{"compound": "In3GaAlSb5", "space_group": "R3m", "system": "(11-20) surface, 6.8 Å film", "method": "r²SCAN", "ionisation energy [eV]": 4.89}
{"compound": "α-quartz germanium dioxide", "space_group": "P3221", "system": "neutral Ge-site vacancy, 27-atom cell", "method": "HSE06@PBE", "remark": "doubtful", "calculated maximum gap around the Fermi energy [eV]": 2.072, "measured": "undoped GeO2 (hexagonal, quartz type, P3121): band gap 6.6 eV"}
{"compound": "ordered AlP0.375As0.625", "space_group": "Cm", "method": "r²SCAN", "calculated maximum gap around the Fermi energy [eV]": 1.771, "calculated electronic gap between occupied and empty levels [eV]": 1.771}
{"compound": "Sn2PbSi3Ge6", "space_group": "Cm", "method": "BLYP", "remark": "doubtful: it includes the strain energy of another functional's geometry", "energy relative to the composition-weighted average of SnSiGe2 and PbSiGe2 in their Cm forms [meV/atom]": 4.394}
{"compound": "ordered GaAs0.25P0.75", "space_group": "P-43m", "system": "Sb substitutional on As, 1 in 4", "method": "AM05", "remark": "doubtful: it includes the strain energy of another functional's geometry", "energy of substitution [eV]": 0.80}
{"compound": "ordered Cd0.5Zn0.5Se", "space_group": "R3m", "system": "Ga substitutional on Cd, 1 in 7", "method": "GGA-PBE", "energy of substitution [eV]": 0.74}
{"compound": "TiTa3Al2C2 (titanium tantalum aluminum carbide)", "space_group": "P3m1", "system": "Ge substitutional on C (next to 6 Ta), 1 in 8", "method": "LDA", "remark": "doubtful: it includes the strain energy of another functional's geometry", "energy of substitution [eV]": 5.31}
{"compound": "Sb3TeSe2", "space_group": "P-3m1", "system": "P substitutional on Te, 1 in 8", "method": "PET-OMat-S+D3(BJ) (machine-learned potential)", "energy of substitution [eV]": 0.70}
{"compound": "Se (selenium)", "space_group": "Pbam", "system": "I at a substitutional site, 3.12% I", "method": "GGA-PBEsol", "remark": "doubtful", "density of states within about 0.4 eV of the Fermi energy [states/eV per atom]": 0.434}
{"compound": "PbTe (lead telluride)", "space_group": "Fm-3m", "system": "(110) surface, 4.5 Å film", "method": "LDA", "ionisation energy [eV]": 4.84, "measured": "PbTe (Fm-3m): ionisation energy 5 eV (sum of gap and electron affinity)"}
{"compound": "WVS4 (tungsten vanadium sulfide)", "space_group": "Pmmn", "system": "free-standing 2D crystal, 2 layers", "method": "LDA", "remark": "doubtful: it includes the strain energy of another functional's geometry", "cleavage energy [J/m2]": 0.27}
{"compound": "TiO2 (titanium dioxide)", "space_group": "Pnma", "system": "(001) surface, 18.0 Å film", "method": "GGA-PBE", "ionisation energy [eV]": 6.59, "measured": "TiO2 (P42/mnm): ionisation energy 7.57 eV (single crystal, (001) face, UPS work function plus XPS valence-band edge)"}